Lattice constant c: theory against experiment

UNI (P4/nmm): measured: 9.2 Å; 9.206 Å | calculated: rev-vdW-DF2 9.309 Å; rVV10 9.428 Å
1T-Ta2CS2 (P-3m1): measured: 8.537 Å (experimental cell quoted from ICSD 23790) | calculated: r2SCAN+D3(BJ) 8.566 Å
AlAsO4 (P3121): measured: 11.215 Å (α-quartz structure, 173 K, diffraction) | calculated: PBE 11.47 Å; PBEsol 11.33 Å; HSE06 11.33 Å
Mn5Si3-type Zr5Si3 (P63/mcm): measured: 5.547 Å (impurity-stabilised (C, N, B or O)); 5.581 Å; 5.56 Å (D8_8); 5.551 Å (hexagonal) | calculated: HSE06 5.549 Å; PBE 5.577 Å; LDA 5.467 Å
Li2ZrN2 (P-3m1): measured: 5.46 Å; 5.461 Å (powder diffraction) | calculated: PBE 5.468 Å; PBEsol 5.42 Å
CrBr3 (R-3): measured: 18.332 Å (rhombohedral BiI3 type, 300 K, hexagonal setting, powder diffraction); 18.3 Å (hexagonal, 298 K); 18.2 Å (BiI3 type); 18.269 Å (rhombohedral layered, 300 K, hexagonal setting, X-ray powder diffraction) | calculated: PBE 21.34 Å; LDA 17.65 Å; HSE06 21.11 Å
GdAuIn (P-62m): measured: 3.98 Å (Fe2P type, X-ray powder diffraction); 3.991 Å (Fe2P type, X-ray powder diffraction); 3.978 Å (diffraction) | calculated: PBE 4.089 Å
Li2La2Ti3O10 (I4/mmm): measured: 26.56 Å (powder X-ray diffraction) | calculated: PBEsol 26.25 Å
Ru7B3 (P63mc): measured: 4.714 Å (hexagonal Ru7B3, ceramic, 300 K, powder XRD); 4.715 Å (D10_2 (Fe3Th7 type)); 4.713 Å (hexagonal Ru7B3, X-ray diffraction); 4.71 Å (Ru7B3 type) | calculated: r2SCAN 4.705 Å
double perovskite Sr2CoMoO6 (I4/m): measured: 7.948 Å (tetragonal double perovskite, 298 K, neutron powder diffraction); 7.947 Å (295 K, neutron powder diffraction) | calculated: r2SCAN 8.124 Å
BaZnO2 (P3121): measured: 6.707 Å (hexagonal, distorted low-quartz type); 6.734 Å (diffraction) | calculated: PBEsol 6.699 Å; HSE06 6.727 Å; r2SCAN 6.729 Å
MnCN2 (R-3m): measured: 14.347 Å (293 K, X-ray diffraction) | calculated: r2SCAN 14.28 Å
C40 VGe2: measured: 6.634 Å (C40 (CrSi2 type), metastable, synthesized at high pressure, X-ray powder diffraction) | calculated: r2SCAN 6.564 Å; PBEsol 6.546 Å
VF3 (R-3c): measured: 13.4 Å (VF3 type); 13.438 Å (diffraction) | calculated: PBEsol 13.41 Å; PBE 13.52 Å; r2SCAN 13.53 Å
ZrReSi (P-62m): measured: 3.457 Å | calculated: PBEsol 3.401 Å; r2SCAN 3.424 Å
tetragonal LaOCl (P4/nmm): measured: 6.883 Å (293 K, diffraction) | calculated: PBE 6.986 Å; HSE06 6.946 Å; PBEsol 6.844 Å